Computed values

zinc disulfide (001) (Pa-3), t_film = 12.0 Å / PW91 / ionization potential (IP) 5.19 eV
FeB-type hafnium monosilicide (Pnma), neutral Si vacancy, in the silicon-rich limit, using a cell of 32 atoms / RPBE (remark: doubtful: it includes the strain energy of another functional's geometry) / formation energy E_f 2.39 eV
NiCu (P4/nmm), (001) surface, 21.1 Å film / PBEsol / avg. NN distance r_NN 2.454 Å / separation of the film's two opposite outermost atomic planes 19.31 Å / minimum nearest-neighbour distance 2.427 Å
molybdenum (110), t_film = 13.4 Å / revPBE / density of states within about 0.2 eV of the Fermi energy 0.826 states/eV per atom
Bi6HfSr (P4/mmm) / PBEsol / ΔE_f -0.19 eV/atom
NaLiNb2O6 (R3), Ru substituting for Nb (site 2 of 2), 1 in 8 / PBE / substitution energy E_sub 6.98 eV
Sn4Ni3 (C2/m) / PBEsol / ΔE_f -0.30 eV/atom; vs observed: formation enthalpy = -168 kJ/mol (solution calorimetry in liquid tin)
CrWS2Se2 (P3m1), As incorporated on the S sublattice (next to 3 Cr), (0001)-oriented, in-plane biaxial strain of -2%, 1 of 8 sites doped / LDA (remark: doubtful: it includes the strain energy of another functional's geometry) / substitution energy E_sub 1.68 eV
Ge2NBr (Pmn21) / rVV10 (remark: doubtful) / direction-averaged hole mass m_h (harmonic mean) 0.474 m0
iron sesquioxide (R-3c) / PBEsol / density of states within about 0.2 eV of the Fermi energy 0.792 states/eV per atom / spin polarization near the Fermi level -98.53 % / largest atomic spin magnetic moment 0.939 μB; vs observed: Fe2O3 (α, corundum, R-3c): ordered moment = 5 μB (for Fe)
FeCrB4 (P-6m2) / r²SCAN+rVV10 / density of states within about 0.4 eV of the Fermi energy 0.436 states/eV per atom
FeSb (P63/mmc), (10-10) surface, 13.7 Å film / PBEsol / density of states within about 0.2 eV of the Fermi energy 1.139 states/eV per atom / spin polarization near the Fermi level -52.49 % / largest atomic spin magnetic moment 1.780 μB